{"formula": "S", "sg": "P3221, no. 154", "xc": "revPBE+D3(BJ)", "remark": "doubtful: it relaxed to a cell whose proportions differ from the given one's by over 8%", "atomic volume [Å³ per atom]": 21.5, "expt.": "S (Fddd): volume = 25.52 Å³/atom (diffraction)"}
{"formula": "Ge3N4", "sg": "I-43d, no. 220", "case": "uniaxial [110] strain of -2.4%", "xc": "PBEsol", "average electron effective mass [m_e]": 0.22}
{"formula": "tungsten molybdenum oxide WMoO6", "sg": "P21, no. 4", "case": "uniaxial [010] strain of -3%", "xc": "PBE", "atomic volume [Å³ per atom]": 14.4}
{"formula": "rock-salt ZrN", "sg": "Fm-3m, no. 225", "xc": "MACE-MPA-0 (machine-learned potential)", "G_Hill [GPa]": 127.1, "modulus of elasticity (Hill average) [GPa]": 326.0, "C11 [GPa]": 482.7, "C12 [GPa]": 133.6, "C44 [GPa]": 102.5, "expt.": "shear modulus = 153 GPa (rock salt, average shear modulus), Young's modulus = 510 GPa (fcc), C11 = 471 GPa (rock salt), C12 = 88 GPa (295 K, neutron scattering), C44 = 138 GPa (rock salt)"}
{"formula": "intermetallic FeCoPt3Ni3", "sg": "P-4m2, no. 115", "xc": "PBEsol", "DOS within ~0.2 eV of EF [states/eV per atom]": 1.208, "spin polarisation of the electronic states near the Fermi level [%]": -71.41, "highest spin magnetic moment among all atomic sites [μB]": 3.035}
{"formula": "RbAgMnF6", "sg": "Imma", "xc": "PBE+U", "atomic volume [Å³ per atom]": 16.7}
{"formula": "Zr2CN", "sg": "Fmmm", "xc": "SevenNet-l3i5 (machine-learned potential)", "energy relative to the ordered Pmmn structure [meV per atom]": 2.082}
{"formula": "NbCo2", "sg": "P6422", "case": "at 4.5 GPa", "xc": "PBE", "cell parameter a [Å]": 4.533, "cell parameter along the c axis [Å]": 6.422, "density [g/cm3]": 9.188, "mean distance to the closest neighbouring atom [Å]": 2.508, "mean Co-site bond distance (CN = 10) [Å]": 2.574}
{"formula": "BaFe2PAs", "sg": "I4mm, no. 107", "case": "+3% equibiaxial strain in (110)", "xc": "PBEsol", "out-of-plane strain ε⊥ for the (110) orientation [%]": -1.542}
{"formula": "hcp Cu", "xc": "GFN1-xTB (tight binding)", "lowest ω_opt(Γ) (< 0 if imaginary) [cm-1]": 64.47}
{"formula": "hexagonal WO3", "sg": "P6/mmm", "xc": "PBEsol", "atomic volume [Å³ per atom]": 15.1, "expt.": "volume = 14.99 Å³/atom (diffraction)"}
{"formula": "cadmium mercury zinc telluride Cd2HgZnTe4", "sg": "P3m1, no. 156", "case": "ordered, space group P3m1, 20% unlike pairs", "xc": "LDA", "remark": "doubtful: the gap is so narrow that the bands may be crossed or inverted", "calculated VBM–CBM gap [eV]": 0.04}
{"formula": "Al4ISe2S", "sg": "Cm", "xc": "PBE", "average Al-site bond length (first coordination sphere) [Å]": 3.437}
{"formula": "TiW2", "sg": "Cmmm", "xc": "r2SCAN+rVV10", "atomic volume [Å³ per atom]": 15.8}
{"formula": "AlB5N5P", "sg": "P3m1, no. 156", "case": "under 6 GPa pressure", "xc": "PET-OMAD-S+D3(BJ) (machine-learned potential)", "atomic volume [Å³ per atom]": 8.3}
{"formula": "Sr2VGe2O8", "sg": "P4bm, no. 100", "xc": "PBE+U", "total magnetic moment per atom [μ_B/atom]": 0.08}
{"formula": "Pt2SbAs", "sg": "P-6m2, no. 187", "case": "-2% equibiaxial strain in (0001)", "xc": "r2SCAN", "remark": "doubtful", "average vF [10⁵ m/s]": 6.399}
{"formula": "Rb2GeSe3", "sg": "C2/m, no. 12", "case": "uniaxial [001] strain of -0.8%", "xc": "LDA", "average electron effective mass [m_e]": 0.89}
{"formula": "HgZn3S3Se", "sg": "P3m1", "case": "+3% uniaxial strain along [1-100]", "xc": "RPBE", "directional harmonic mean hole mass ⟨1/mh*⟩⁻¹ [m_e]": 0.379}
{"formula": "intermetallic Fe4CoPdNi2", "sg": "Amm2, no. 38", "xc": "PBEsol", "DOS within ~0.2 eV of EF [states/eV per atom]": 0.961, "spin polarisation of the electronic states near the Fermi level [%]": -63.67, "highest spin magnetic moment among all atomic sites [μB]": 2.632}
{"formula": "MoReS2Te2", "sg": "Imm2, no. 44", "case": "-1.2% equibiaxial strain in (001)", "xc": "r2SCAN", "longest Re–X distance (X = first-shell neighbor) [Å]": 2.354, "out-of-plane strain ε⊥ for the (001) orientation [%]": 1.288}
{"formula": "intermetallic MnRhHg2", "sg": "Fm-3m, no. 225", "case": "under 3 GPa pressure", "xc": "PBE", "density [g/cm3]": 13.53, "mean distance to the closest neighbouring atom [Å]": 2.814, "mean Hg-site bond distance (CN = 8) [Å]": 2.814}
{"formula": "SnMoSSe3", "sg": "P3m1, no. 156", "xc": "r2SCAN+rVV10", "remark": "doubtful: it includes the strain energy of another functional's geometry", "formation enthalpy [eV atom⁻¹]": -0.36}
{"formula": "KCdI3", "sg": "Pm-3m", "case": "at 8 GPa", "xc": "PBEsol", "remark": "without LO-TO splitting", "highest optical phonon frequency at Γ [cm-1]": 211}
{"formula": "SnGeSi6", "sg": "Pm, no. 6", "xc": "rSCAN", "calculated minimum direct band gap [eV]": 0.494}
{"formula": "cuprite Cu2O", "case": "+0.8% equibiaxial strain in (110)", "xc": "PET-MAD-S 1.6 (machine-learned potential)", "lowest ω_opt(Γ) (< 0 if imaginary) [cm-1]": 63.46}
{"formula": "TiSiO4", "sg": "P2, no. 3", "case": "uniaxial [010] strain of -3.6%", "xc": "PBEsol", "remark": "doubtful", "average electron effective mass [m_e]": 1.81}
{"formula": "lithium tantalum niobium oxide Li2TaNbO6", "sg": "R-3, no. 148", "xc": "MACE-MPA-0 (machine-learned potential)", "G_Hill [GPa]": 95.41, "modulus of elasticity (Hill average) [GPa]": 233.7, "C11 [GPa]": 266.2, "C12 [GPa]": 56.10, "C13 [GPa]": 94.56, "C33 [GPa]": 250.2}
{"formula": "akimotoite (MgSiO3)", "xc": "r2SCAN", "formation enthalpy [eV atom⁻¹]": -2.96, "expt.": "formation enthalpy = -1486.6 kJ/mol (ilmenite, 298.15 K)"}
{"formula": "Cd2SbBr", "sg": "P3m1, no. 156", "xc": "PBE+D3(BJ)", "cell parameter a [Å]": 4.826, "cell parameter along the c axis [Å]": 17.93, "density [g/cm3]": 5.872, "mean distance to the closest neighbouring atom [Å]": 2.840, "shortest Br–neighbor distance in the first coordination shell [Å]": 2.798, "longest Br–X distance (X = first-shell neighbor) [Å]": 3.063}
{"formula": "Mg3SiGe2N6", "sg": "P31c, no. 159", "xc": "r2SCAN", "directional harmonic mean hole mass ⟨1/mh*⟩⁻¹ [m_e]": 1.041}
{"formula": "intermetallic YNbFe4", "sg": "F-43m, no. 216", "xc": "PET-OMat-S (machine-learned potential)", "bulk modulus B [GPa]": 117}